Calculated properties

| formula | symmetry | system | method | remark | result | experiment |
|---|---|---|---|---|---|---|
| La2PtO2 | I4/mmm | - | LDA (VWN) | - | theoretical minimum direct energy gap 1.187 eV | - |
| ScGaAlN3 | P3m1 | +1% uniaxial strain along [1-100], other dimensions held | HSE06 hybrid DFT | - | theoretical minimum direct energy gap 3.228 eV | - |
| MgCuP | P63mc, #186 | - | SCAN0 | - | theoretical minimum direct energy gap 2.093 eV | - |
| Y3GaO6 | Cmc21 | at 8 GPa | DD-r2SCANH+SOC | - | theoretical minimum direct energy gap 6.982 eV | Y3GaO6 (Cmc21) at ambient pressure: band gap 5.49 eV (powder, UV-visible absorption) |
| Al2BPAs2 | P3m1, #156 | +1% biaxial strain in the (0001) plane | r2SCAN meta-GGA | - | theoretical minimum direct energy gap 0.577 eV | - |
| MgCN2 | Pnma, #62 | - | HSE06 hybrid DFT | - | theoretical minimum direct energy gap 5.722 eV | - |
| Al2SSe2 | Imm2, #44 | on the lattice of Ga2SSe2 | HSE06 hybrid DFT | - | theoretical minimum direct energy gap 3.321 eV | - |
| Pb7STe6 | R-3m, #166 | - | CAM-B3LYP | - | theoretical minimum direct energy gap 3.227 eV | - |
| Sr2HfS4 | Pbam, #55 | - | QSGW | - | theoretical minimum direct energy gap 3.059 eV | - |
| hexagonal Mg3BN3 | - | at 8 GPa | SCAN0 | - | theoretical minimum direct energy gap 3.603 eV | - |
| CuAlSTe | I212121, #24 | - | TPSSh | - | theoretical minimum direct energy gap 1.535 eV | - |
| MgTe | R-3m | +0.5% biaxial strain in the (0001) plane | DD-r2SCANH | - | theoretical minimum direct energy gap 3.552 eV | unstrained MgTe (zincblende, F-43m): band gap 3.4 eV (direct, low temperature) |
| Ca2CdO3 | Immm | - | HSE06 hybrid DFT | - | theoretical minimum direct energy gap 4.111 eV | - |
| TiZr3SSe7 | P3m1 | +1% biaxial strain in the (0001) plane, other dimensions held | DFT-LDA | doubtful: the gap is so narrow that the bands may be crossed or inverted | theoretical minimum direct energy gap 0.195 eV | - |
| Cu2AlBSe4 | I-4 | +1.5% uniaxial strain along [001] | DFT-LDA | - | theoretical minimum direct energy gap 1.236 eV | - |
| Y2SiMoO8 | I-4, #82 | -1.2% biaxial strain in the (001) plane | DFT (PBEsol) | - | theoretical minimum direct energy gap 2.550 eV | - |
| stannite Ag2ZnSiSe4 | I-42m | - | B3PW91 | - | theoretical minimum direct energy gap 1.754 eV | - |
| Ga3BP3Sb | Amm2, #38 | - | HSE06 hybrid DFT | - | theoretical minimum direct energy gap 1.541 eV; direction-averaged hole mass m_h (harmonic mean) 0.224 mₑ; arithmetic mean of the Voigt and Reuss shear moduli 61.94 GPa; E_Hill 150.9 GPa; ν (Hill average) 0.218; empirically estimated Vickers hardness 9.352 GPa | - |
| PN2F5 | P1, #1 | at 3 GPa | rVV10 | - | theoretical minimum direct energy gap 7.256 eV | - |
| CdAl2Te4 | P-42m, #111 | - | DFT (PBEsol) | - | theoretical minimum direct energy gap 1.516 eV | - |
| NaCaSb | F-43m, #216 | - | SCAN | - | theoretical minimum direct energy gap 2.228 eV | - |
| CsNaAg2Te2 | P-3m1 | - | r2SCAN meta-GGA | - | theoretical minimum direct energy gap 1.001 eV | - |
| TeO3 | Pnna, #52 | - | r2SCAN+D4 | - | theoretical minimum direct energy gap 2.147 eV | - |
| α-AgGaO2 | R-3m | +6.75% shear strain between [1-100] and [11-20] | HSE06 hybrid DFT | - | theoretical minimum direct energy gap 3.381 eV | unstrained AgGaO2 (β, cristobalite structure, Pna21): band gap 2.18 eV |
| Rb2TlGaSe6 | Cm, #8 | on the lattice of K2TlGaSe6 | HISS | - | theoretical minimum direct energy gap 0.960 eV | - |
| γ-InSe | - | -2% uniaxial strain along [1-100] | HSE06+D3 | - | theoretical minimum direct energy gap 1.359 eV; strain energy 2.360 meV atom⁻¹; longitudinal stress in uniaxial tension (+) or compression (−) -1.232 GPa | unstrained InSe (rhombohedral, R3m): smallest direct gap 1.35 eV |
| HfSnS4 | P3m1, #156 | +1.5% uniaxial strain along [1-100] | SCAN0 | - | theoretical minimum direct energy gap 3.591 eV | - |
| InSiTe3 | P-31m, #162 | +1.6% biaxial strain in the (0001) plane | HSE06+D3 | - | theoretical minimum direct energy gap 1.315 eV; strain energy 4.763 meV atom⁻¹; average in-plane stress (tensile positive) 1.491 GPa | - |
| In2Ga3P3As2 | R3m, #160 | +1% biaxial strain in the (11-20) plane | HSE06 hybrid DFT | - | theoretical minimum direct energy gap 0.780 eV; strain energy 2.268 meV atom⁻¹; average in-plane stress (tensile positive) 1.527 GPa | - |
| Mg2SeTe | R3m, #160 | - | DD-PBE0 | - | theoretical minimum direct energy gap 3.045 eV | - |
| LiIO3 | Pmn21, #31 | - | HSE06 hybrid DFT | - | theoretical minimum direct energy gap 4.256 eV; median optical transition energy 8.087 eV | - |
| Cs3F2I | P-3m1, #164 | - | DFT (PBEsol) | - | theoretical minimum direct energy gap 3.244 eV | - |